Computed values

Within SevenNet-l3i5 (machine-learned potential), Tl2BiAsCl8 in Immm (remark: doubtful: the cell and its end members may not have kept one structure) is found to have a formation energy referenced to the Cmmm phases of TlBiCl4 and TlAsCl4 of 0.104 meV per atom. the ordered TiSe0.5S0.5 (11-20) surface in P-6m2, hexagonal (11.5 Å thin film) was studied in vdW-DF-cx, where its calculated band gap equals 0.00 eV. Within HSE06, the orthorhombic CaCl2 (001) surface in Pnnm, orthorhombic (4.1 Å thin film) is found to have a calculated direct gap Eg,dir of 6.850 eV. In experiments on bulk CaCl2 (Pnnm), the band gap is 10.5 eV (single crystal, XPS and quantum yield). Within LDA, Ge2MnTe4 in R3m (remark: doubtful: it includes the strain energy of another functional's geometry) is found to have a formation enthalpy of -0.04 eV per atom. Within r2SCAN, the YMnAl (100) surface in P4/nmm, tetragonal (6.3 Å thin film) is found to have an E_vac − EF of 3.49 eV. A neutral S-on-W antisite in a sheet of MoWS4 (36-atom cell) was studied in PBEsol, where its out-of-plane distance between the outermost atoms equals 3.146 Å, its average displacement of first-nearest-neighbor atoms away from the defect site equals 0.047 Å and its displacement d_max of the most displaced host atom equals 0.096 Å. The (11-20) surface of InGaAs2 in P3m1 (8.4 Å film) was studied in PBEsol, where its CBM depth below vacuum equals 4.05 eV. Within PBE, a 2D slab of Zr3SeS5 is found to have a CBM depth below vacuum of 5.24 eV. Within PBEsol, a v_Al^0 center in cubic AlP (32-site supercell, μ_P at the P-rich limit) is found to have a formation enthalpy of 4.05 eV. Within PBEsol, a N_C^0 center in HfZrCN in R3m, rhombohedral (cell size N_atoms = 28) is found to have an average displacement of first-nearest-neighbor atoms away from the defect site of 0.010 Å and a displacement d_max of the most displaced host atom of 0.012 Å. 2H-GaCuO2 in P63/mmc was studied in PBE, where its atomic volume equals 11.4 A^3/atom. As measured, GaCuO2 (R-3m) has a volume of 11.32 Å³/atom (diffraction). A 2D slab of TlI in Cmcm, orthorhombic (1L) was studied in LDA, where its cleavage energy Ecl equals 0.38 J m⁻². Within PBEsol, the (100) surface of BAl2P2As in Imm2 (5.5 Å film) is found to have an ionisation energy of 5.40 eV. Within r2SCAN, a Sc_Ta center in Ta2VC3 in I4/mmm, tetragonal (x_Sc = 10%) is found to have an a-axis length of 3.106 Å, a lattice constant c of 13.23 Å, a ⟨dNN⟩ (dopant site, 6-fold coordination) of 2.239 Å and a change in average atomic volume of 0.528 %. Si7C in P-43m, cubic was studied in PET-MAD-S 1.6 (machine-learned potential), where its atomic volume equals 17.2 A^3/atom. Within LDA, HfZrN2 in P4/mmm is found to have an incompressibility of 293 GPa.